How well do first-principles methods describe BaS3 (P21212)?

Volume. In the lab it is 24.16 Å³/atom (diffraction). Calculations give 26.52 Å³/atom with r²SCAN+rVV10.